First-principles data

1. ZrAuAl (P63/mmc), +1.5% uniaxial strain along [11-20]: BEEF-vdW electronic density of states near the Fermi level (within about 0.2 eV) 0.849 states/eV per atom, strain energy 1.868 meV per atom, σ_uniaxial (tensile > 0) 2.395 GPa
2. ordered Sn0.25Si0.25Ge0.5 (P3m1), (0001)-plane biaxial strain: +2%: HSE06 hybrid DFT electronic density of states near the Fermi level (within about 0.2 eV) 0.021 states/eV per atom
3. Mo2CSi (Pmn21): HSE06 hybrid DFT mean atomic volume 12.6 Å^3/atom
4. ZrAgSi (P-6m2): PET-OMAD-S (machine-learned potential) (remark: without LO-TO splitting) top zone-centre optical mode 342 cm⁻¹
5. CdZn2S2Se (P3m1): PET-MAD-S 1.6 (machine-learned potential) mean atomic volume 22.5 Å^3/atom
6. CaC4O4 (I41/amd): r2SCAN meta-GGA a-axis length 6.899 Å, c lattice constant 10.21 Å, calculated density 2.079 g/cm³, mean NN distance 1.366 Å [expt.: a = 6.878, c = 10.201 Å (SrADC type, tetragonal, 300 K, X-ray diffraction)]
7. CuSiPS (R3m): PET-OMAD-S (machine-learned potential) (remark: without LO-TO splitting) top zone-centre optical mode 553 cm⁻¹
8. YLuV2O8 (I-4): r2SCAN meta-GGA mean atomic volume 11.6 Å^3/atom